Computed values

tetragonal FeZn in P4/mmm, No. 123; r²SCAN; largest local moment 2.73 μ_B; saturation magnetization 1.18 T; Fermi-level spin polarization magnitude 39 %; energetic preference for ferromagnetism over the lowest-lying alternative ordering 49 meV per magnetic atom
orthorhombic WCrB<sub>2</sub> in Amm2, No. 38; r²SCAN; largest local moment 1.53 μ_B; saturation magnetization 0.00 T; Fermi-level spin polarization magnitude 0.00 %; energetic preference for ferromagnetism over the lowest-lying alternative ordering -65 meV per magnetic atom
trigonal Ta<sub>2</sub>VC<sub>3</sub> in P-3m1, No. 164; r²SCAN; largest local moment 0.69 μ_B; saturation magnetization 0.00 T; Fermi-level spin polarization magnitude 0.00 %; energetic preference for ferromagnetism over the lowest-lying alternative ordering -26 meV per magnetic atom
LiNpRh2 in Fm-3m; r²SCAN; largest local moment 3.26 μ_B; saturation magnetization 0.64 T; Fermi-level spin polarization magnitude 59 %; energetic preference for ferromagnetism over the lowest-lying alternative ordering 59 meV per magnetic atom
antiperovskite tetramanganese nitride; r²SCAN; largest local moment 4.25 μ_B; saturation magnetization 1.08 T; Fermi-level spin polarization magnitude 19 %; energetic preference for ferromagnetism over the lowest-lying alternative ordering -172 meV per magnetic atom; vs expt.: ordered moment = 3.53 μB (ε, for Mn, 300 K, corner site Mn I (0,0,0), neutron diffraction), saturation magnetisation = 0.23 T (cubic, 298 K)
triclinic CuHgMn<sub>2</sub>O<sub>6</sub> in P1, No. 1; r2SCAN+U; largest local moment 2.64 μ_B; saturation magnetization 0.00 T; energetic preference for ferromagnetism over the lowest-lying alternative ordering -30 meV per magnetic atom
cubic FeNi<sub>6</sub>Ge in Fm-3m, No. 225; r²SCAN; largest local moment 3.25 μ_B; saturation magnetization 0.81 T; Fermi-level spin polarization magnitude 55 %; energetic preference for ferromagnetism over the lowest-lying alternative ordering 30 meV per magnetic atom
Mg2Ru3O8 in C2/m; r²SCAN (remark: the magnetic order is undecided); largest local moment 1.24 μ_B; saturation magnetization 0.49 T
L12 NiPt<sub>3</sub> in Pm-3m, No. 221; r²SCAN; largest local moment 1.08 μ_B; saturation magnetization 0.00 T; Fermi-level spin polarization magnitude 0.00 %; energetic preference for ferromagnetism over the lowest-lying alternative ordering -24 meV per magnetic atom
cubic LaCu<sub>3</sub>Cr<sub>4</sub>O<sub>12</sub> in Im-3, No. 204; r2SCAN+U; largest local moment 2.22 μ_B; saturation magnetization 0.00 T; energetic preference for ferromagnetism over the lowest-lying alternative ordering -96 meV per magnetic atom; vs expt.: ordered moment = 1.6 μB (for Cr, 5 K, neutron powder diffraction)
hexagonal Fe<sub>3</sub>Sn; r²SCAN; largest local moment 2.78 μ_B; saturation magnetization 1.64 T; Fermi-level spin polarization magnitude 31 %; energetic preference for ferromagnetism over the lowest-lying alternative ordering 49 meV per magnetic atom; vs expt.: ordered moment = 2.27 μB (D0_19, for Fe, 77 K), saturation magnetisation = 1.48 T (300 K)
tetragonal ThCo<sub>2</sub>Sn<sub>2</sub> in P4/nmm, No. 129; r²SCAN; largest local moment 1.36 μ_B; saturation magnetization 0.00 T; Fermi-level spin polarization magnitude 0.00 %
cubic Zr<sub>2</sub>CoNi in Fm-3m, No. 225; r²SCAN; largest local moment 1.50 μ_B; saturation magnetization 0.02 T; Fermi-level spin polarization magnitude 3 %
Fe2CoGa in F-43m; r²SCAN; largest local moment 2.79 μ_B; saturation magnetization 1.59 T; Fermi-level spin polarization magnitude 51 %; energetic preference for ferromagnetism over the lowest-lying alternative ordering 104 meV per magnetic atom; vs expt.: Fe2CoGa (L2_1, Fm-3m): saturation moment per atom = 1.27 μB
trigonal CaNi<sub>2</sub>F<sub>6</sub> in P-31m, No. 162; r2SCAN+U (remark: the magnetic order is undecided); largest local moment 1.75 μ_B; saturation magnetization 0.41 T; energetic preference for ferromagnetism over the lowest-lying alternative ordering 0.0 meV per magnetic atom
trigonal NiTa<sub>8</sub>C<sub>4</sub>S<sub>8</sub> in P-3m1, No. 164; r²SCAN; largest local moment 1.31 μ_B; saturation magnetization 0.00 T; Fermi-level spin polarization magnitude 0.00 %; energetic preference for ferromagnetism over the lowest-lying alternative ordering -10 meV per magnetic atom
D019 Fe3Ge in P63/mmc; r²SCAN; largest local moment 2.66 μ_B; saturation magnetization 1.82 T; Fermi-level spin polarization magnitude 25 %; energetic preference for ferromagnetism over the lowest-lying alternative ordering 66 meV per magnetic atom; vs expt.: ordered moment = 2 μB (hexagonal kagome, Mn3Sn type, for Fe), saturation moment per atom = 1.65 μB (ε (hexagonal))
tetragonal CeThSi<sub>4</sub> in I-4m2, No. 119; r²SCAN (remark: the magnetic order is undecided); largest local moment 0.79 μ_B; saturation magnetization 0.00 T; Fermi-level spin polarization magnitude 0.00 %; energetic preference for ferromagnetism over the lowest-lying alternative ordering -2 meV per magnetic atom
orthorhombic Ti<sub>3</sub>Co<sub>5</sub> in Cmmm, No. 65; r²SCAN; largest local moment 1.93 μ_B; saturation magnetization 0.59 T; Fermi-level spin polarization magnitude 54 %; energetic preference for ferromagnetism over the lowest-lying alternative ordering 38 meV per magnetic atom
monoclinic Li<sub>4</sub>Mn<sub>3</sub>V<sub>3</sub>W<sub>2</sub>O<sub>16</sub> in Cm, No. 8; r2SCAN+U (remark: the magnetic order is undecided); largest local moment 4.02 μ_B; saturation magnetization 0.00 T; energetic preference for ferromagnetism over the lowest-lying alternative ordering -5 meV per magnetic atom
cubic Nb<sub>6</sub>PtGe in Pm-3, No. 200; r2SCAN+rVV10 (remark: the magnetic order is undecided); largest local moment 0.14 μ_B; saturation magnetization 0.12 T; Fermi-level spin polarization magnitude 13 %; energetic preference for ferromagnetism over the lowest-lying alternative ordering 3 meV per magnetic atom
orthorhombic Sr<sub>2</sub>Ga in Pnma, No. 62; r2SCAN+rVV10; largest local moment 0.11 μ_B; saturation magnetization 0.00 T; Fermi-level spin polarization magnitude 0.00 %; energetic preference for ferromagnetism over the lowest-lying alternative ordering -10 meV per magnetic atom
monoclinic Ca<sub>2</sub>RuIrO<sub>6</sub> in P2<sub>1</sub>/c, No. 14; r²SCAN (remark: the magnetic order is undecided); largest local moment 1.32 μ_B; saturation magnetization 0.31 T; Fermi-level spin polarization magnitude 96 %; energetic preference for ferromagnetism over the lowest-lying alternative ordering 8 meV per magnetic atom
monoclinic CaV<sub>5</sub>O<sub>7</sub> in P2<sub>1</sub>, No. 4; r2SCAN+U; largest local moment 2.10 μ_B; saturation magnetization 0.00 T; energetic preference for ferromagnetism over the lowest-lying alternative ordering -162 meV per magnetic atom